Within DFT (r2SCAN), Sn5Rh3Ba2 (space group Ibam) is found to have a bulk elastic modulus of 68 GPa. SnMnF4 (space group Cmc21) was studied in derived from the RPA on the spins' coupling (on r2SCAN+U's orbitals), where its RPA energy of the ferromagnetic state relative to the most stable antiparallel order equals 12 meV per magnetic atom. The (130) surface of Dy4HgS2 (space group Cmcm) was studied in DFT (r2SCAN), where its E_surf equals 0.9 J/m^2. CaTaN2 (space group R-3m) was studied in r2SCAN+DMFT at 600 K, where its spectral weight on magnetic ions normalised to the total at the poorer edge of the DMFT energy gap, assigned 0 if there is no gap or a broad band sets it equals 0.00 %. RbAl(SO4)2 (rubidium aluminum sulfate) (space group P-3) was studied in DFT (r2SCAN), where its ρ equals 3.10 g/cm3, its energy above the lowest-energy combination of other phases equals -40 meV atom⁻¹ and its cohesive energy equals 4.81 eV atom⁻¹. A (100) slab of ordered MgSe0.5S0.5 (space group P-4m2) was studied in DFT (r2SCAN), where its E_surf equals 0.6 J/m^2. H2S5 (pentasulfane) (space group C2/c) was studied in r2SCAN+D4, where its ρ equals 1.86 g/cm3 and its energy above the lowest-energy combination of other phases equals 40 meV atom⁻¹. CrW3B3 (space group Cmcm) was studied in DFT (r2SCAN), where its magnetic moment per atom equals 0.0 Bohr magnetons per atom. InSiTe3 (space group P-31m) was studied in rev-vdW-DF2, where its ρ equals 5.60 g/cm3 and its energy above the lowest-energy combination of other phases equals -43 meV atom⁻¹. Ni3Ca2Li3N3 (space group Pmmm) was studied in DFT (r2SCAN), where its atomic volume equals 14 Å³/atom. Within hybrid DFT (HSE06), Rh5RbS8 (space group C2/m) is found to have a magnetic moment per atom of 0.0 Bohr magnetons per atom. Within DFT (r2SCAN), fcc mercury is found to have a magnetic moment per atom of 0.0 Bohr magnetons per atom. Within DFT (r2SCAN), HfTaC2 (space group R-3m) is found to have a logarithmic average phonon frequency ω_log in r2SCAN of 27.9 meV, a defect-free London length λL with the r2SCAN functional of 38 nm, a ξ0 (clean limit, r2SCAN) of 200 nm, a r2SCAN superconducting gap anisotropy on the Fermi surface of 31 % and a r2SCAN product λ⟨ω²⟩ of EPC constant and mean square phonon frequency of 1215 meV². When FeCo (phase not stated) is measured, the band gap is 0 eV (metallic, no gap). B2 FeCo (space group Pm-3m) (double counting: fixed, kelvin: 600) was studied in r2SCAN+DMFT at 600 K with a fixed double counting, paramagnetic, where its DMFT-calculated electronic gap of the paramagnet equals 0.0 eV, its maximum single-axis long-lived local moment of the paramagnetic phase from DMFT equals 2.37 Bohr magnetons and its largest DMFT instantaneous on-site magnetic moment (z component) equals 2.65 Bohr magnetons. TiS (titanium monosulfide) (space group P-6m2) was studied in DFT (r2SCAN), where its tensile strain at maximum stress equals 36 % and its theoretical tensile strength along c equals 54.0 GPa. CaPtAl6 (space group P4/mmm) was studied in the RPA on formation and cohesion (on r2SCAN's orbitals), where its RPA cohesive energy equals 3.81 eV atom⁻¹ and its formation energy E_f at the RPA level equals -0.503 eV atom⁻¹. Within DFT (r2SCAN), a (331) slab of 3C-aluminum nitride (remark: may be polar) is found to have an E_surf of 3.3 J/m^2. GaLaSe2 (space group R-3m) was studied in r2SCAN+rVV10, where its atomic volume equals 29 Å³/atom. Within r2SCANh, VLiRb2S4 (space group Fddd) is found to have an E_form of -1.4 eV atom⁻¹. C15 Rh2La was studied in DFT (r2SCAN), where its ρ equals 10.23 g/cm3, its energy above the lowest-energy combination of other phases equals -91 meV atom⁻¹, its cohesive energy equals 5.66 eV atom⁻¹ and its DOS at EF equals 0.41 per eV per atom. A (101) slab of Cd3SiO5 (tricadmium silicate) (space group P4/nmm) was studied in DFT (r2SCAN), where its E_surf equals 0.9 J/m^2. Within DFT (r2SCAN), ZnCo2Si (space group P4/mmm) is found to have a bulk elastic modulus of 200 GPa. Y4Cd3In (space group R-3m) was studied in DFT (r2SCAN), where its energy released on H2 uptake equals 2.10 eV per molecule and its first-step H2 uptake by mass equals 0.25 %. Within r2SCAN+rVV10, Ca3Cs2I8 (space group C2/m) is found to have a magnetic moment per atom of 0.0 Bohr magnetons per atom. As measured, Mg2Si (Fm-3m) has a bulk modulus of 55 GPa and a volume of 21.22 Å³/atom (diffraction). Within AFQMC on the volume (with the RPA's size correction), β-magnesium silicide is found to have a bulk modulus K calculated with AFQMC of 58.4 GPa, a volume from auxiliary-field quantum Monte Carlo of 21.13 Å³/atom and an AFQMC volume correction of -0.4 %. CuBa2O2Br (space group R-3m) was studied in r2SCAN+rVV10, where its magnetic moment per atom equals 0.0 Bohr magnetons per atom. Within the RPA on a second structure type (on r2SCAN's orbitals), delafossite copper gallium oxide is found to have a relative energy ΔE of the chalcopyrite structure (RPA) of 163 meV atom⁻¹ and an absolute RPA energy difference relative to the chalcopyrite structure of 163 meV atom⁻¹. Within the RPA on the bulk modulus (on r2SCAN's orbitals), ordered Ga0.5Al0.5Sb (space group R3m) is found to have a bulk modulus in the random-phase approximation of 57.9 GPa. FeNbB (space group P-62m) (j: 1.0, double counting: fixed, bands: pbesol, kelvin: 600) was studied in PBEsol+DMFT at 600 K with J = 1 eV and a fixed double counting, where its spectral weight on magnetic ions normalised to the total at the poorer edge of the DMFT energy gap, assigned 0 if there is no gap or a broad band sets it equals 0.00 %. RuCoMn6 (space group C2/m) was studied in DFT (r2SCAN), where its E_form equals -0.1 eV atom⁻¹. Measurements on MgSiO3 (Pnma) find a density of 4.108 g/cm³ (orthorhombic perovskite, single crystal, 298 K). bridgmanite (magnesium metasilicate) was studied in r2SCAN+U, where its ρ equals 4.10 g/cm3 and its energy above the lowest-energy combination of other phases equals 201 meV atom⁻¹. The (001) surface of Ni2PdP (space group I-4) (no spin) was studied in DFT (r2SCAN), where its E_surf equals 1.6 J/m^2.